K<sub>2</sub>NaAlF<sub>6</sub> (Fm-3m, No. 225), substitutional Zn on the Na site, substitution level 1/4 by DFT (r2SCAN) => length of lattice vector a 8.130 Å, mean dopant–neighbour distance over the 6 closest atoms 2.271 Å, relative variation of the volume per atom 2.249 %
Sb<sub>4</sub>S<sub>3</sub>Se<sub>3</sub> (Pmc2<sub>1</sub>, No. 26) by PBE+D3(BJ) => length of lattice vector a 3.915 Å, b 11.13 Å, unit-cell edge length c 11.31 Å
AuAgZn<sub>2</sub> (Fm-3m, No. 225) by DFT (PBEsol) => length of lattice vector a 6.241 Å, density 11.90 g/cm3, average nearest-neighbour interatomic distance 2.703 Å, separation of the closest pair of atoms 2.703 Å [experiment: a = 6.296 Å (diffraction)]
ScAlN<sub>2</sub> (C2/m, No. 12), substitutional O on the N site (next to 4 Al and 2 Sc), substitution level 1/16 by DFT (PBEsol) => length of lattice vector a 10.05 Å, b 3.028 Å, unit-cell edge length c 5.256 Å, mean dopant–neighbour distance over the 6 closest atoms 2.205 Å, relative variation of the volume per atom -0.082 %
HfZrS<sub>3</sub>Se, ultrathin sheet by DFT-LDA => length of lattice vector a 3.618 Å, b 6.252 Å, out-of-plane distance between the outermost atoms 3.040 Å
yttrium scandium cobalt boride (YScCo4B4) (P4/mmm, #123), zirconium-for-yttrium substitution (Zr_Y), 1-in-4 replacement by DFT (PBE) => length of lattice vector a 3.504 Å, unit-cell edge length c 8.830 Å, mean dopant–neighbour distance over the 16 closest atoms 2.851 Å, relative variation of the volume per atom -1.907 %
Ga<sub>2</sub>AlP<sub>2</sub>As (I-4m2, No. 119), substitutional Zn on the Ga site, substitution level 1/10 by DFT (PBEsol) => length of lattice vector a 3.900 Å, unit-cell edge length c 16.56 Å, mean dopant–neighbour distance over the 4 closest atoms 2.384 Å, relative variation of the volume per atom -0.249 %
InSb<sub>3</sub>Te<sub>6</sub>, ultrathin sheet by DFT (PBEsol) => length of lattice vector a 4.243 Å, b 7.288 Å, out-of-plane distance between the outermost atoms 7.303 Å
B2 CoFe (Pm-3m, No. 221) by DFT (PBEsol) => length of lattice vector a 2.811 Å, density 8.582 g/cm3, average nearest-neighbour interatomic distance 2.434 Å, separation of the closest pair of atoms 2.434 Å [experiment: a = 2.86 Å (wairauite), density = 8.2 g/cm³ (wairauite)]
TiTaSi<sub>4</sub> (F222, No. 22), substitutional Ga on the Si site (14-fold site), substitution level 1/24 by DFT (r2SCAN) => length of lattice vector a 4.808 Å, b 8.296 Å, unit-cell edge length c 8.589 Å, mean dopant–neighbour distance over the 14 closest atoms 2.845 Å, relative variation of the volume per atom 0.518 %
InAlAs<sub>2</sub> (R3m, No. 160), substitutional Sn on the Al site (site 2 of 2), substitution level 1/8 by DFT (PBEsol) => length of lattice vector a 4.198 Å, mean dopant–neighbour distance over the 4 closest atoms 2.684 Å, relative variation of the volume per atom 2.115 %
2H-MoTe<sub>2</sub> (P6<sub>3</sub>/mmc, No. 194) by rev-vdW-DF2 => length of lattice vector a 3.549 Å, unit-cell edge length c 14.10 Å, density 7.580 g/cm3, average nearest-neighbour interatomic distance 2.739 Å, average interlayer spacing 7.051 Å [experiment: a = 3.519, c = 13.964 Å (2H, slightly Te-deficient, MoTe2-x with x 0.01 to 0.1), density = 7.7 g/cm³ (hexagonal, 298 K)]
Al4BAs4Sb (Cm), Zn substituting for Al (site 3 of 4), 25% Zn by DFT (r2SCAN) => length of lattice vector a 20.88 Å, b 3.780 Å, unit-cell edge length c 5.747 Å, mean dopant–neighbour distance over the 4 closest atoms 2.454 Å, relative variation of the volume per atom -1.427 %
TaWS<sub>2</sub>Se<sub>2</sub> (P3m1, No. 156), substitutional Nb on the Ta site, substitution level 1/4 by PBE+D3(BJ) => length of lattice vector a 3.289 Å, unit-cell edge length c 12.34 Å, mean dopant–neighbour distance over the 6 closest atoms 2.518 Å, relative variation of the volume per atom -0.127 %
Janus SnSSe (P3m1, No. 156), with +0.75% equibiaxial strain applied parallel to (0001) by PBE+D3(BJ) => length of lattice vector a 3.782 Å, unit-cell edge length c 5.864 Å
Bi4SeS (P-3m1) by PBE+D3(BJ) => length of lattice vector a 4.124 Å, unit-cell edge length c 23.79 Å
W3MoS4Se4 (P-6m2), P substituting for Se (site 1 of 2), 8.33% P by PBE+D3(BJ) => length of lattice vector a 3.212 Å, unit-cell edge length c 24.67 Å, mean dopant–neighbour distance over the 3 closest atoms 2.411 Å, relative variation of the volume per atom -0.730 %
SrHg (Pm-3m) by DFT (PBE) => length of lattice vector a 4.017 Å, density 7.383 g/cm3, average nearest-neighbour interatomic distance 3.479 Å, average bond length from Hg to its 8 closest atoms 3.479 Å [experiment: a = 3.946 Å (Guinier powder X-ray diffraction)]
beta-Si3N4 (P63/m) by DFT (PBEsol) => length of lattice vector a 7.625 Å, unit-cell edge length c 2.910 Å, density 3.179 g/cm3, average nearest-neighbour interatomic distance 1.736 Å, average bond length from Si to its 4 closest atoms 1.738 Å [experiment: a = 7.586, c = 2.902 Å (β), density = 3200 kg/m³ (β)]
In2Ga3Al2As7 (P1) by DFT (PBEsol) => length of lattice vector a 4.102 Å, b 7.089 Å, unit-cell edge length c 12.30 Å
Pd<sub>5</sub>InAs (P4/mmm, No. 123), substitutional Sb on the As site, substitution level 1/4 by DFT (PBE) => length of lattice vector a 4.073 Å, unit-cell edge length c 7.132 Å, mean dopant–neighbour distance over the 8 closest atoms 2.612 Å, relative variation of the volume per atom 1.795 %
TaWSe2Te2 (P3m1), under +2% of biaxial strain in the (0001) plane by rev-vdW-DF2 => length of lattice vector a 3.557 Å, unit-cell edge length c 13.45 Å
L12 Fe<sub>3</sub>Pt by DFT (PBEsol) => length of lattice vector a 3.678 Å [experiment: a = 3.73 Å (L1_2 cubic)]
InAlN<sub>2</sub> (I-42d, No. 122), substitutional Sn on the In site, substitution level 1/8 by DFT (r2SCAN) => length of lattice vector a 4.713 Å, unit-cell edge length c 9.222 Å, mean dopant–neighbour distance over the 4 closest atoms 2.126 Å, relative variation of the volume per atom 0.666 %